{"compound": "NaYF₄", "space_group": "No. 143", "method": "PBE", "formation enthalpy [eV/atom]": -3.68, "measured": "NaYF4 (alloy, P-6): formation enthalpy = -2311 kJ/mol (298 K, oxide melt solution calorimetry)"}